Computed values

Crystal; Symmetry; Case; Functional; Remark; Result; lab value
ScInN2; R-3m; -1.2% biaxial strain in the (0001) plane; PET-OMAD-S (machine-learned potential); without LO-TO splitting; maximum zone-center phonon frequency (no LO-TO splitting) 583 cm⁻¹; -
hafnium titanium vanadium oxide (HfTi2VO8); Cmmm; -; DFT (LDA); -; ΔH_f -3.36 eV/atom; -
O2 Se1 Y2; P-3m1; uniaxially strained by +1% along [0001]; DFT-PBEsol; -; "harmonic mean of the directional hole effective masses 0.597 m_0; energy relative to the unstrained structure 0.872 meV per atom; uniaxial stress (tension positive) 1.665 GPa"; -
V2PAsS6; Cm; -; PBE+D3(BJ); -; magnetization M 0.40 μB per atom; -
Ba2Zn3As2O2; I4/mmm; -; DFT-HSE06; -; theoretical smallest valence-to-conduction band gap at the same k-point 1.149 eV; -
gallium aluminum nitride (GaAl2N3); Cmc21; sheared by +1.5% between the [010] and [100] axes; PBE+D3; -; theoretical smallest valence-to-conduction band gap at the same k-point 3.526 eV; GaAl2N3 (alloy, P63mc): band gap = 4.87 eV (film, optical transmittance and reflectance)
Ge1 N4 Si2; P21/m; uniaxially strained by +0.8% along [001]; PET-OMAD-S (machine-learned potential); -; "energy relative to the unstrained structure 0.606 meV per atom; uniaxial stress (tension positive) 2.200 GPa"; -
S1 Se1 Zr1; P3m1; -; PET-OMat-S+D3(BJ) (machine-learned potential); -; ΔH_f -1.51 eV/atom; -